We ran vdW-DF2 on As substituting for P in GaAlPSb (R3m) (1 in 7) and found that its average DOS within approximately ±0.4 eV of the Fermi level is 0.049 states/eV per atom.
When Chevrel-phase SnMo6S8 is calculated with PBE, the a is 9.262 Å and the length of lattice vector c is 11.45 Å. In experiments on it, a = 9.174, c = 11.367 Å (powder, diffraction).
When a (110)-oriented ZB InP surface (6.2 Å film) is calculated with PBE, the specific surface energy is 0.6 J/m2. Measurements on the (110) surface of InP (F-43m) find a surface energy of 0.86 J/m² (single crystal, (110) face, indentation bend fracture).
We ran SCAN on a (010)-oriented V2CdO6 surface (C2/m, No. 12) (3.6 Å film) and found that its electron affinity is 4.8 eV.
When a neutral zinc-site vacancy in AlGa3Zn2O8 (R-3m, No. 166) (28-atom cell) is calculated with PBEsol+D3(BJ), the net spin magnetic moment per cell is 2 μB and the largest local magnetic moment (spin contribution) is 0.484 μB.
When a (11-20)-oriented NbTiC2 surface (R-3m, No. 166) (7.7 Å film) is calculated with r2SCAN (remark: doubtful: it includes the strain energy of another functional's geometry), the specific surface energy is 3.5 J/m2.
We ran PBE on ordered Mg0.5Zn0.5Se (P3m1, No. 156) and found that its hole effective mass (harmonic mean over directions) is 0.344 m₀, its Hill-averaged shear modulus GH is 19.48 GPa, its E_Hill is 51.70 GPa, its elastic constant C11 is 77.50 GPa and its elastic constant C12 is 38.67 GPa.
We ran MACE-MPA-0 (machine-learned potential) on a neutral carbon-on-germanium antisite defect (next to 1 C) in Si6Ge3CSn2 (P1, No. 1) (36-atom cell, from the pure elements) and found that its defect formation enthalpy ΔHf is 2.1 eV.